Calculated properties

Task: estimate the r²SCAN result for hexagonal W3SiN5 [No. 187].
Answer: magnetic moment per atom 0.00 μB per atom

Q: What does r²SCANh give for spinel sodium tungstate?
A: The calculated smallest direct band-gap energy Eg,dir is 6.67 eV, the bandgap calculated with spin–orbit coupling (SOC) is 6.65 eV, the ρ is 5.23 g/cm^3 and the energy relative to competing phases is -78 meV/atom.

Task: estimate the r²SCAN+U result for FeO [C2/c].
Answer: site magnetic moment (max.) 3.35 μB, saturation magnetization 0.00 T and lowest energy among non-FM spin configurations, referenced to FM -59.9 meV per magnetic atom
Experimentally, FeO (Fm-3m) has an ordered moment of 4.03 μB (for Fe, for the composition Fe₀.₉₉O, at 8 K, by neutron diffraction, on a powder).

Task: estimate the r²SCAN result for MgVO2 [R-3m].
Answer: calculated Eg 2.03 eV

Task: estimate the r²SCAN result for orthorhombic CaAgCu2Co2Ge2O12 [No. 48].
Answer: atomic volume 9.4 Å^3/atom

Task: estimate the r²SCAN result for monoclinic Mo4C [No. 10].
Answer: atomic volume 13.9 Å^3/atom

Q: What does r²SCAN give for Y2Mn3Al [R-3m]?
A: The rigidity modulus is 49 GPa and the modulus of elasticity in tension is 117 GPa.

Task: estimate the SCAN result for CsHg2O2 [P-1].
Answer: atomic volume 26.9 Å^3/atom

Task: estimate the r²SCAN result for rhombohedral Mn2Be17 [No. 166].
Answer: heat of formation -0.09 eV atom⁻¹

Q: What does r²SCAN+rVV10 give for tetragonal Ta5Ni4Se2 [No. 139]?
A: The magnetic moment per atom is 0.00 μB per atom.

Q: What does r²SCAN+rVV10 give for orthorhombic N2S3Cl [No. 61]?
A: The calculated Eg is 1.26 eV.

Task: estimate the r²SCAN result for orthorhombic Cd4BeO5 [No. 36].
Answer: ρ 7.10 g/cm^3, energy relative to competing phases 56 meV/atom, E_coh 3.77 eV atom⁻¹ and DOS at the Fermi level 0.00 per eV per atom

Task: estimate the r²SCAN result for trigonal Ti3Nb2Mn6Zn [No. 164].
Answer: heat of formation -0.06 eV atom⁻¹

Task: estimate the r²SCAN result for Al2AsP [I-42d].
Answer: calculated Eg 1.84 eV

Q: What does r²SCAN+rVV10 give for Hf2TiN4 [Pnma]?
A: The ρ is 8.93 g/cm^3, the energy relative to competing phases is 23 meV/atom and the E_coh is 7.22 eV atom⁻¹.

Task: estimate the r²SCAN+rVV10 result for triclinic NiBBi [No. 2].
Answer: ρ 8.74 g/cm^3, energy relative to competing phases 61 meV/atom, E_coh 4.70 eV atom⁻¹ and DOS at the Fermi level 0.28 per eV per atom